Computed values

- Se1 Te1(001) [P2<sub>1</sub>2<sub>1</sub>2<sub>1</sub>], slab thickness = 11.2 Å: DFT (LDA) calculated band gap 0.61 eV; vs measured: bulk Se0.5Te0.5 (alloy, P3121): optical gap = 0.75 eV (approximate, nominal composition, optical absorption)
- Ag1 Cu6(110) [Immm], slab thickness = 10.5 Å: DFT (PBEsol) calculated band gap 0.00 eV
- Rh1 Ti7(100) [Immm], slab thickness = 6.1 Å: HISS calculated band gap 0.00 eV
- Ga1 Pd2 Si1 Sr1 [P4/nmm]: hybrid DFT (HSE06) calculated band gap 0.00 eV
- ordered In<sub>0.6</sub>Al<sub>0.4</sub>P<sub>0.6</sub>Sb<sub>0.4</sub>(010) [Cm], slab thickness = 6.3 Å: PBEsol+D3(BJ) calculated band gap 0.45 eV
- InAl2C [P63/mmc], (10-10) surface, 8.1 Å film: HISS calculated band gap 0.00 eV
- Cd2 Se3 Zn1(110) [Cmc2<sub>1</sub>], slab thickness = 8.2 Å: GAM calculated band gap 1.74 eV; vs measured: bulk Cd2 Se3 Zn1 (alloy, P63mc): band gap = 1.99 eV (295 K, photoluminescence)
- In2 Pd3 Sb1, (110) film, slab thickness of about 12 Å, indexed in the ordered cell, In atoms nearest the surface replaced with Cd: DFT (r2SCAN) calculated band gap 0.00 eV
- Cu3 O6 Sr2 Y1, (101) film, slab thickness of about 11 Å, indexed in the ordered cell, Cu atoms nearest the surface replaced with Ag: HSE12 calculated band gap 0.00 eV
- Br1 Cl5 Cs2 Os1(100) [I4mm], slab thickness = 7.3 Å: DFT (PBEsol) calculated band gap 0.00 eV
- Ge2 P1 Sc6 Te3(010) [C2/m], slab thickness = 5.9 Å: DFT (PBEsol) calculated band gap 0.00 eV
- Ga5 Ir6 Ni1, (001) film, slab thickness ca. 13 Å, Miller indices {110} referred to the underlying cubic lattice: hybrid DFT (HSE06) calculated band gap 0.00 eV
- Ag1 Ir1 La2(11-20) [R-3m], slab thickness = 8.4 Å: DFT (r2SCAN) calculated band gap 0.00 eV
- Ge4 Ir1 Ni4 Pd1 Si2 [I4mm]: hybrid DFT (HSE06) calculated band gap 0.00 eV
- Co1 Fe1 Ga4 Ru2 [I4mm]: r²SCAN+rVV10 (remark: doubtful) calculated band gap 0.00 eV
- ordered HfTa<sub>0.5</sub>Nb<sub>0.5</sub>CrN<sub>3</sub> [C2]: HISS calculated band gap 0.00 eV
- ordered Ba<sub>1.5</sub>Sr<sub>1.5</sub>Mg [Immm]: DFT (PBEsol) calculated band gap 0.00 eV
- Al1 Pt1 Y4 Zn2(11-20) [R-3m], slab thickness = 9.9 Å: hybrid DFT (HSE06) calculated band gap 0.00 eV
- In4 La3 Mg2(001) [C2/m], slab thickness = 17.2 Å: DFT (PBEsol) calculated band gap 0.00 eV
- Ni2 Sc2 Zn1(010) [Immm], slab thickness = 7.7 Å: DFT (r2SCAN) calculated band gap 0.00 eV
- Pt5Pd3 [P4/mmm]: r²SCAN+rVV10 calculated band gap 0.00 eV
- Li2BaSiSSe3 [Cm]: HSE12s calculated band gap 2.93 eV
- Ga1 Mg3(111) [Pm-3m], slab thickness = 12.4 Å: HISS calculated band gap 0.00 eV
- Ag4 Ca5 Zn1 [P4/mmm]: hybrid DFT (HSE06) calculated band gap 0.00 eV
- C1 Rh1 V2(11-20) [R3m], slab thickness = 8.5 Å: DFT (PBEsol) calculated band gap 0.00 eV
- As2 Cu1 Pt1 Sr1(100) [P4/nmm], slab thickness = 8.7 Å: DFT (PBEsol) calculated band gap 0.00 eV
- Ga1 P1 [P4<sub>2</sub>/mnm]: DFT (PBEsol) calculated band gap 1.05 eV; vs measured: Ga1 P1 (zincblende, F-43m): band gap = 2.25 eV (300 K)
- Al1 Ca1 Ni1 [Pbcm]: DFT (PBEsol) calculated band gap 0.00 eV
- Cu1 O1 [Fm-3m]: vdW-DF-C09 calculated band gap 0.00 eV
- Ir1 O8 Ru1 Sr4 [Cmmm]: hybrid DFT (HSE06) (remark: doubtful) calculated band gap 0.36 eV
- O5 S1 W2 [P4mm]: DFT (PBEsol) calculated band gap 0.42 eV
- O6 Sr3 Ti2(101) [I4/mmm], slab thickness = 3.8 Å: hybrid DFT (HSE06) calculated band gap 0.00 eV